NdAgP4O12 (P21/c): theory against experiment

### Volume
| source | value | notes |
|---|---|---|
| r2SCAN | 13.26 Å³/atom | calculated |
| expt. | 13.23 Å³/atom | diffraction |